## triclinic C22H24S2 (P-1, triclinic)
r²SCAN+D3(BJ) results
mean atomic volume: 9.1 Å3/atom
experimental value: volume 9.79 Å³/atom (300 K, diffraction)